DFT results

| formula | space group | case | method | remark | result | experimental value |
|---|---|---|---|---|---|---|
| trigonal Mo2TaSiC4 | P3m1 | - | DFT (r2SCAN) | doubtful: two programs disagree under PBEsol | lattice parameter c 10.15 Å | - |
| kesterite CZGS | - | (110) in-plane biaxial strain of -1.5% | hybrid DFT (HSE06) | - | lattice parameter c 10.40 Å; mass per unit volume 4.396 g/cm³; mean distance to the closest neighbouring atom 2.261 Å; smallest first-neighbour distance of zinc 2.324 Å; distance from zinc to the furthest atom in its first coordination sphere 2.330 Å; ε⊥ (normal to the (110) plane) 1.157 % | unstrained Cu2ZnGeS4 (I-4): a = 5.342, c = 10.51 Å (X-ray diffraction); unstrained Cu2ZnGeS4 (orthorhombic, Pmn21): density = 4.34 g/cm³ |
| CaRu2GeAs | I4mm | +0.5% biaxial strain in the (100) plane | DFT (r2SCAN) | - | lattice parameter c 10.15 Å; mass per unit volume 7.156 g/cm³; mean distance to the closest neighbouring atom 2.586 Å; smallest first-neighbour distance of germanium 2.422 Å; distance from germanium to the furthest atom in its first coordination sphere 2.711 Å; ε⊥ (normal to the (100) plane) -0.347 % | - |
| kesterite Cu2ZnSnSe4 | I-4 | -0.5% biaxial strain in the (100) plane | DFT (r2SCAN) | - | lattice parameter c 11.33 Å; mass per unit volume 5.655 g/cm³; mean distance to the closest neighbouring atom 2.437 Å; smallest first-neighbour distance of tin 2.582 Å; distance from tin to the furthest atom in its first coordination sphere 2.582 Å; ε⊥ (normal to the (100) plane) 0.618 % | unstrained Cu2ZnSnSe4 (I-4): a = 5.696, c = 11.385 Å (powder, XRD), density = 5.67 g/cm³ |
| Na2ScGaS4 | I-4 | - | DFT (r2SCAN) | doubtful: two programs disagree under PBEsol | lattice parameter c 9.806 Å | - |
| tetragonal AuNbTi | P4/nmm | uniaxial [100] strain of +1.6% | DFT (r2SCAN) | - | lattice parameter c 9.212 Å; mass per unit volume 10.80 g/cm³; mean distance to the closest neighbouring atom 2.767 Å; smallest first-neighbour distance of niobium 2.801 Å; distance from niobium to the furthest atom in its first coordination sphere 3.392 Å; average Poisson strain -0.551 % | - |
| t-selenium | - | (10-10) in-plane biaxial strain of -3% | r2SCAN+D3(BJ) | - | lattice parameter c 4.872 Å; mass per unit volume 4.887 g/cm³; mean distance to the closest neighbouring atom 2.371 Å; smallest first-neighbour distance of selenium 2.370 Å; distance from selenium to the furthest atom in its first coordination sphere 2.375 Å; ε⊥ (normal to the (10-10) plane) 5.593 % | unstrained Se (metallic, P3121): density = 4.79 g/cm³ (298 K); unstrained Se (trigonal A8, P3121): a = 4.364, c = 4.959 Å (298 K) |
| tetragonal InTa3 | P4/mmm | (100) in-plane biaxial strain of -2.4% | DFT (r2SCAN) | - | lattice parameter c 6.206 Å; mass per unit volume 14.90 g/cm³; mean distance to the closest neighbouring atom 2.861 Å; smallest first-neighbour distance of tantalum 2.836 Å; distance from tantalum to the furthest atom in its first coordination sphere 3.527 Å; ε⊥ (normal to the (100) plane) 2.805 % | - |
| La2CrMoO8 | C2 | +2% uniaxial strain along [001] | DFT (PBEsol) | - | lattice parameter c 5.195 Å; mass per unit volume 5.731 g/cm³; mean distance to the closest neighbouring atom 1.891 Å; smallest first-neighbour distance of molybdenum 1.780 Å; distance from molybdenum to the furthest atom in its first coordination sphere 1.794 Å; average Poisson strain -0.564 % | - |
| rhombohedral IrNaF6 | R-3 | uniaxial [1-100] strain of +3% | DFT (r2SCAN) | doubtful: two programs disagree under PBEsol | lattice parameter c 14.75 Å; average Poisson strain -0.349 % | unstrained IrNaF6 (R-3): a = 5.37, c = 14.7 Å (powder XRD) |
| tetragonal GaRu2Hf3 | P4/mmm | - | DFT (r2SCAN) | doubtful | lattice parameter c 9.785 Å | - |
| orthorhombic Rh2BaGeAs | Fmm2 | - | DFT (r2SCAN) | doubtful: two programs disagree under PBEsol | lattice parameter c 12.91 Å | - |
| rhombohedral PtN2O2 | R-3m | (0001) in-plane biaxial strain of +4.5% | HSE06+D3 | doubtful: two programs disagree under rev-vdW-DF2 | lattice parameter c 23.74 Å | - |
| Sr2IrGa | R3m | - | DFT (r2SCAN) | doubtful: two programs disagree under PBEsol | lattice parameter c 24.64 Å | - |
| tetragonal CdSiBi2 | I-42d | uniaxial [100] strain of -1% | DFT (r2SCAN) | - | lattice parameter c 12.50 Å; mass per unit volume 6.909 g/cm³; mean distance to the closest neighbouring atom 2.749 Å; smallest first-neighbour distance of cadmium 2.896 Å; distance from cadmium to the furthest atom in its first coordination sphere 2.896 Å; average Poisson strain 0.375 % | - |
| hexagonal Ga2TeSe | P-6m2 | uniaxial [11-20] strain of -2.4% | HSE06+D3 | - | lattice parameter c 16.80 Å; mass per unit volume 5.224 g/cm³; mean distance to the closest neighbouring atom 2.498 Å; smallest first-neighbour distance of selenium 2.489 Å; distance from selenium to the furthest atom in its first coordination sphere 2.514 Å; average Poisson strain 0.645 % | - |
| rhombohedral CaLi2Na2P2 | R-3m | uniaxial [1-100] strain of -2.4% | DFT (r2SCAN) | - | lattice parameter c 24.70 Å; mass per unit volume 1.997 g/cm³; mean distance to the closest neighbouring atom 2.675 Å; smallest first-neighbour distance of phosphorus 2.474 Å; distance from phosphorus to the furthest atom in its first coordination sphere 2.527 Å; average Poisson strain 0.551 % | - |
| K2NiF4-type C2S | - | (100) in-plane biaxial strain of +1% | hybrid DFT (HSE06) | - | lattice parameter c 11.77 Å; mass per unit volume 3.805 g/cm³; mean distance to the closest neighbouring atom 1.955 Å; smallest first-neighbour distance of oxygen 1.772 Å; distance from oxygen to the furthest atom in its first coordination sphere 1.813 Å; ε⊥ (normal to the (100) plane) -0.695 % | unstrained Ca2SiO4 (I4/mmm): a = 3.564, c = 11.66 Å (powder); unstrained Ca2SiO4 (larnite, β, P21/c): density = 3.338 g/cm³ (298 K, X-ray diffraction) |
| tetragonal Cu3Au5 | P4/mmm | - | DFT (r2SCAN) | - | lattice parameter c 14.87 Å; mass per unit volume 15.95 g/cm³; mean distance to the closest neighbouring atom 2.680 Å | - |
| monoclinic ZnN2F2 | C2/m | - | rVV10 | doubtful | lattice parameter c 7.848 Å | - |
| ZrGeO4 | I41/a | +1.6% biaxial strain in the (100) plane | hybrid DFT (HSE06) | - | lattice parameter c 10.72 Å; mass per unit volume 5.949 g/cm³; mean distance to the closest neighbouring atom 1.834 Å; smallest first-neighbour distance of oxygen 1.772 Å; distance from oxygen to the furthest atom in its first coordination sphere 1.776 Å; ε⊥ (normal to the (100) plane) -1.216 % | unstrained ZrGeO4 (I41/a): a = 4.866, c = 10.55 Å |
| Ba3As2 | P-3m1 | - | DFT (PBEsol) | doubtful | lattice parameter c 6.865 Å | - |
| rhombohedral niobium diselenide (NbSe2) | R-3m | - | r2SCAN+D3(BJ) | doubtful | lattice parameter c 19.25 Å | - |
| tetragonal barium peroxide | I4/mmm | uniaxial [110] strain of -1.5% | hybrid DFT (HSE06) | doubtful: two programs disagree under PBEsol | lattice parameter c 6.882 Å | unstrained BaO2 (C11, tetragonal, I4/mmm): a = 3.816, c = 6.851 Å |